{"formula": "Nb3Si5As", "sg": "C2", "xc": "DFT-PBEsol", "remark": "without LO-TO splitting", "maximum zone-center phonon frequency (no LO-TO splitting) [cm^-1]": 398}
{"formula": "Li3IrO4", "sg": "Cmmm", "xc": "DFT-r2SCAN", "remark": "not the ground state; without LO-TO splitting", "maximum zone-center phonon frequency (no LO-TO splitting) [cm^-1]": 714}
{"formula": "KHI2", "sg": "I4/mcm", "xc": "MACE-MPA-0 (machine-learned potential)", "remark": "without LO-TO splitting", "maximum zone-center phonon frequency (no LO-TO splitting) [cm^-1]": 770}
{"formula": "hexagonal-diamond Ge", "sg": "P63/mmc", "case": "+2% uniaxial strain along [1-100]", "xc": "DFT (LDA)", "remark": "without LO-TO splitting", "maximum zone-center phonon frequency (no LO-TO splitting) [cm^-1]": 291, "experimental value": "unstrained Ge (4-layer polytype, P63/mmc): highest zone-centre phonon = 299 cm⁻¹ (powder, Raman)"}
{"formula": "Li2TlAsCl6", "sg": "R-3", "xc": "MACE-MPA-0 (machine-learned potential)", "remark": "without LO-TO splitting", "maximum zone-center phonon frequency (no LO-TO splitting) [cm^-1]": 317}
{"formula": "YAuIn", "sg": "P-62m", "xc": "DFT-PBEsol", "remark": "without LO-TO splitting", "maximum zone-center phonon frequency (no LO-TO splitting) [cm^-1]": 172}
{"formula": "Bi2O2BrI", "sg": "P4mm", "xc": "rev-vdW-DF2", "remark": "without LO-TO splitting", "maximum zone-center phonon frequency (no LO-TO splitting) [cm^-1]": 438}
{"formula": "InGaSe2", "sg": "R3m", "xc": "rVV10", "remark": "without LO-TO splitting", "maximum zone-center phonon frequency (no LO-TO splitting) [cm^-1]": 273}
{"formula": "Y2Ni3P4", "sg": "P-4m2", "xc": "PET-OMat-S (machine-learned potential)", "remark": "without LO-TO splitting", "maximum zone-center phonon frequency (no LO-TO splitting) [cm^-1]": 394}
{"formula": "CoNi3", "sg": "I4/mmm", "xc": "GAM", "remark": "without LO-TO splitting", "maximum zone-center phonon frequency (no LO-TO splitting) [cm^-1]": 288}
{"formula": "NaBaSeF", "sg": "P4/nmm", "xc": "DFT-PBEsol", "remark": "without LO-TO splitting", "maximum zone-center phonon frequency (no LO-TO splitting) [cm^-1]": 286}
{"formula": "BaMgCu", "sg": "P-6m2", "xc": "DFT-PBEsol", "remark": "without LO-TO splitting", "maximum zone-center phonon frequency (no LO-TO splitting) [cm^-1]": 215}
{"formula": "GaAlNAs", "sg": "P-4m2", "xc": "DFT-PBEsol", "remark": "without LO-TO splitting", "maximum zone-center phonon frequency (no LO-TO splitting) [cm^-1]": 530}
{"formula": "trigonal selenium", "case": "+3% biaxial strain in the (0001) plane", "xc": "r2SCAN+D3(BJ)", "remark": "without LO-TO splitting", "maximum zone-center phonon frequency (no LO-TO splitting) [cm^-1]": 243, "experimental value": "unstrained Se (trigonal selenium, P3121): highest zone-centre phonon = 237 cm⁻¹ (single crystal, A1, Raman)"}
{"formula": "delafossite LaCuO2", "sg": "R-3m", "xc": "DFT-PBEsol", "remark": "without LO-TO splitting", "maximum zone-center phonon frequency (no LO-TO splitting) [cm^-1]": 648, "experimental value": "highest zone-centre phonon = 652 cm⁻¹ (3-layer polytype, powder, Raman)"}
{"formula": "Pb2CdSnTe4", "sg": "R3m", "case": "+2% uniaxial strain along [0001], other dimensions held", "xc": "SevenNet-l3i5 (machine-learned potential)", "remark": "without LO-TO splitting", "maximum zone-center phonon frequency (no LO-TO splitting) [cm^-1]": 119}